Computed values

According to r2SCAN, hexagonal Hf3Ti2Ga3 (space group P63/mcm) (biaxially strained by -1.2% in the (0001) plane) (remark: doubtful: the average over energy may be far from the value at the Fermi level itself, and can even change the other way) has a density of states N(E) averaged over approximately EF ± 0.4 eV of 0.748 states/eV per atom.
According to r2SCAN, a two-dimensional structure of HfSeTe (both in-plane lattice constants changed by +3.6%) has a calculated direct band gap of 0.501 eV.
At the HSE06 level, rhombohedral CsAsF6 (space group R-3) (same cell size and shape as RbAsF6) shows a calculated bandgap of 7.9 eV.
According to PBEsol, Zr4GeP7 (space group Pm) has a mean atomic volume of 16 Å³ per atom.
According to PBEsol, PdNiGe2 (space group Pmn21) (-0.75% biaxial strain in the (001) plane) has a first-shell Ni bond distance (max.) of 2.889 Å and a strain perpendicular to the (001) plane of 0.857 %.
At the PBEsol level, monoclinic ordered Ge0.5Si0.5OS (space group C2) shows a mean atomic volume of 19 Å³ per atom.
At the PBE level, monoclinic ordered PtSi0.75Ge0.25 (space group Pm) (biaxially strained by -3% in the (001) plane) shows a density of states N(E) averaged over approximately EF ± 0.2 eV of 0.255 states/eV per atom, a strain-induced change in total energy of 22.93 meV/atom and a half-trace of the in-plane stress tensor (compression negative) of -7.882 GPa.
At the PET-OMAD-S (machine-learned potential) level, trigonal Mg2ZnO3 (space group P-3m1) (biaxially strained by +2% in the (0001) plane) shows a mean atomic volume of 11 Å³ per atom.
According to HSE06@PBE, orthorhombic InCl (space group Cmcm) (+1.2% strain applied along the [010] axis) has a calculated bandgap of 1.2 eV.
At the RPBE level, cubic RbCdF3 (space group Pm-3m) shows a calculated bandgap of 3.2 eV.
At the PBE0@PBE level, trigonal ordered WS0.25Se1.75 (space group P3m1) (biaxially strained by +2.4% in the (0001) plane) shows a calculated bandgap of 1.6 eV.
According to r2SCAN, cassiterite (SnO2) has a mass density of 6.902 g/cc, a mean nearest-neighbour (NN) spacing of 2.059 Å, a lattice parameter a of 4.760 Å, a c lattice constant of 3.201 Å and a smallest separation between any tin atom and another atom of 2.059 Å. Experimentally, SnO2 (P42/mnm) has a density of 7 g/cm³ (288 to 298 K) and a = 4.72, c = 3.16 Å (rutile type).
According to PBEsol, hexagonal YTiO3 (space group P63/mmc) has a mean atomic volume of 12 Å³ per atom. In experiments on YTiO3 (Pnma), the volume is 11.55 Å³/atom (293 K, diffraction).
At the r2SCAN level, orthorhombic Tl2MnO3 (space group Pnma) shows a largest on-site spin moment of 3.010 Bohr magnetons.
At the rev-vdW-DF2 level, hexagonal TaWSe2Te2 (space group P-6m2) (at 4 gigapascals) shows a lattice parameter a of 3.435 Å, a c lattice constant of 12.85 Å, a mass density of 9.837 g/cc, a mean nearest-neighbour (NN) spacing of 2.653 Å, a shortest Te–neighbor distance in the first coordination shell of 2.713 Å and a first-shell Te bond distance (max.) of 2.713 Å.
According to PBEsol, tetragonal SrRuO3 (space group I4/mcm) has a mean atomic volume of 12 Å³ per atom. Measurements on SrRuO3 (Pnma) find a volume of 12.08 Å³/atom (diffraction).
According to PBEsol, tetragonal TaO2F (space group P42/mmc) (biaxially strained by -2.4% in the (100) plane, cell otherwise fixed) has a strain-induced change in total energy of 35.38 meV/atom and a half-trace of the in-plane stress tensor (compression negative) of -16.20 GPa.
According to PBE, Al3NO3 (space group R-3m) (+1% uniaxial strain along [0001]) has a mean atomic volume of 9 Å³ per atom.
According to LDA, trigonal ScYAl2O6 (space group P-3m1) (biaxially strained by -3% in the (0001) plane, cell otherwise fixed) has a directionally averaged hole effective mass (harmonic mean) of 1.145 m₀.
According to LAK, rhombohedral NaInO2 (space group R-3m) (-2% strain applied along the [11-20] axis) (remark: doubtful) has a directionally averaged hole effective mass (harmonic mean) of 1.497 m₀.
According to PBEsol, Cd2SSe (space group P3m1) (remark: doubtful: it includes the strain energy of another functional's geometry) has a ΔEf of -0.6 eV atom⁻¹.
At the Stillinger-Weber (force field) level, orthorhombic Cd3SSeTe (space group Imm2) shows a mean atomic volume of 29 Å³ per atom.
At the vdW-DF level, BAs (space group P63/mmc) (remark: without LO-TO splitting) shows a highest optical phonon frequency at Γ of 784 cm^-1. In experiments on BAs (zinc blende, F-43m), the highest zone-centre phonon is 698 cm⁻¹ (single crystal, 294 K, Raman spectroscopy).
At the PBE+D3(BJ) level, GaSb (space group Fm-3m) (remark: doubtful: it includes the strain energy of another functional's geometry) shows an energy relative to the R-3m phase of -129.8 meV/atom.